Simulation summary

At the r²SCANh level, MgZrO₃ [R3c, rhombohedral] shows a computed band gap Eg of 6.3 eV.

According to vdW-DF3-opt2, Zr₃Te₂ [I4/mmm, tetragonal] has a computed band gap Eg of 0.0 eV.

At the HSE06 level, BaCuScS3 [Cmcm] shows a computed band gap Eg of 1.8 eV. Experiment gives BaCuScS3 (Cmcm) a band gap of 2.06 eV (powder, diffuse reflection spectroscopy).

At the G0W0 with spin-orbit coupling level, CdZnGe₂P₄ [I4̄, tetragonal] shows a computed band gap Eg of 1.9 eV.

At the HSE06 level, SrCaCd₂O₄ [R3̄m, rhombohedral] shows a computed band gap Eg of 3.3 eV.

At the HSE06 level, ordered Sc₀.₅In₀.₅N [Pna2₁, orthorhombic] shows a computed band gap Eg of 3.1 eV.

At the r²SCAN level, Sc4MgIn3 [I4/mmm] shows a computed band gap Eg of 0.0 eV.

According to r²SCAN, SrTb2Se4 [Pnma] (remark: 4f levels left out) has a computed band gap Eg of 1.8 eV.

At the HSE06 level, MgHg₂CdS₄ [I4̄2m, tetragonal] shows a computed band gap Eg of 1.7 eV.

According to r²SCAN, lead-tin yellow type I (Pb₂SnO₄) [P4₂/mbc, tetragonal] has a computed band gap Eg of 2.7 eV.

At the r²SCAN level, Ba₂YTaO₆ [I4/m, tetragonal] shows a computed band gap Eg of 4.1 eV. As measured, Ba2YTaO6 (Fm-3m) has a band gap of 4.6 eV (powder, diffuse reflectance).

At the r²SCAN level, Mg₃SbN [Pm3̄m, cubic] shows a computed band gap Eg of 1.2 eV. Experiment gives Mg3SbN (Pm-3m) a smallest direct gap of 1.3 eV (film, 295 K, optical absorption onset).